Calculated properties

DFT-PBEsol gives Ba2OTe (P4/nmm) a volume of 31 Å³ per atom. In experiments on Ba2OTe (P4/nmm), the volume is 31.49 Å³/atom (200 K, diffraction).

DFT-PBEsol gives the Sc-Ru-Fe-Co compound Sc6Ru4FeCo (P4/mmm) ((1,1) superlattice) a volume of 16 Å³ per atom.

DFT-HSE06 predicts that W2RuAg (P4/mmm) (remark: doubtful: it includes the strain energy of another functional's geometry) has a formation energy of 0.5 eV per atom.

DFT-PBEsol predicts that Cs2TeSeS4 (P1) has a formation energy of -0.6 eV per atom.